Computed values

## Ba2B2O5 (P21/c)
r2SCAN meta-GGA results
electron effective mass m*: 0.56 m0

## yttrium indium aluminum selenide (YIn2AlSe6) (C2/c)
r²SCAN+rVV10 results
electron effective mass m*: 0.67 m0

## RbK2YV2O8 (P-3m1)
r2SCAN meta-GGA results
electron effective mass m*: 1.80 m0

## monoclinic InVO4 (C2/m)
r2SCAN meta-GGA results
electron effective mass m*: 3.50 m0

## silver bismuth sulfide (AgBi5S8) (F-43m)
r²SCAN+rVV10 results
electron effective mass m*: 0.47 m0

## cesium mercury gold selenide (CsHgAuSe2) (Cmme)
r²SCAN+rVV10 results
electron effective mass m*: 0.34 m0

## cesium lithium titanium sulfide (CsLiTiS3) (Cmcm)
r2SCAN meta-GGA results
electron effective mass m*: 0.84 m0

## Ba2Zn2ClF7 (P21/m)
r2SCAN meta-GGA results
electron effective mass m*: 0.55 m0

## C9H7FO (P-1)
r²SCAN+rVV10 results
electron effective mass m*: 4.00 m0

## Ag2Ti4O9 (C2/m)
r2SCAN meta-GGA results
electron effective mass m*: 3.80 m0

## chromium vanadium oxide (CrVO3) (P1)
r²SCAN+U results
electron effective mass m*: 22.00 m0

## KCoSbF6 (P3)
r²SCAN+U results
electron effective mass m*: 16.00 m0

## In2Te2S (I41md)
r²SCAN+rVV10 results
electron effective mass m*: 0.31 m0

## FeCrO2Cl2 (Pmm2)
r²SCAN+U+rVV10 results
electron effective mass m*: 9.10 m0

## copper vanadium fluoride (CuVF6) (P-1)
r2SCAN meta-GGA results
electron effective mass m*: 3.50 m0

## chalcopyrite-type ZnSnSb2
r²SCAN+rVV10 results
electron effective mass m*: 0.03 m0
measured: ZnSnSb2 (phase not stated): electron mass = 0.025 m_e (300 K, same value at 77 K)

## Ag2ReBr6 (R-3)
r²SCAN+rVV10 results
electron effective mass m*: 2.60 m0

## C7H5O2Cl (P-1)
r²SCAN+rVV10 results
electron effective mass m*: 4.00 m0

## AsSe2 (C2)
r²SCAN+rVV10 results
electron effective mass m*: 0.80 m0

## LiNiAsO4 (Imma)
r²SCAN+U results
electron effective mass m*: 0.43 m0

## KBiMgS3 (P21/m)
r²SCAN+rVV10 results
electron effective mass m*: 0.69 m0

## copper indium sulfide (CuInS2) (Pnma)
r2SCAN meta-GGA results
electron effective mass m*: 0.12 m0
measured: CuInS2 (I-42d): electron mass = 0.16 m_e

## silver platinum fluoride (Ag2PtF6) (R-3)
r²SCAN+rVV10 results
electron effective mass m*: 4.70 m0

## strontium zinc chloride (SrZn2Cl6) (C2/c)
r²SCAN+rVV10 results
electron effective mass m*: 0.47 m0

## cesium rubidium cadmium hydride (CsRbCdH4) (Cmcm)
r2SCAN meta-GGA results
electron effective mass m*: 0.59 m0

## KNaCdSnS4 (I-4)
r²SCAN+rVV10 results
electron effective mass m*: 0.32 m0

## wollastonite (CaSiO3) (P-1)
r2SCAN meta-GGA results
electron effective mass m*: 0.51 m0

## sodium manganese indium sulfide (Na3MnIn3S8) (R-3m)
r2SCAN meta-GGA results
electron effective mass m*: 1.90 m0

## C2H3CdCl2N3S (P21/c)
r²SCAN+rVV10 results
electron effective mass m*: 19.00 m0

## potassium holmium chromium oxide (KHoCr2O8) (P-3m1)
r2SCAN meta-GGA results
electron effective mass m*: 2.50 m0

## cesium gold hydride (Cs2AuH5) (I4mm)
r2SCAN meta-GGA results
electron effective mass m*: 0.87 m0

## Cs2Zn(N3)4 (Pca21)
r2SCAN meta-GGA results
electron effective mass m*: 4.20 m0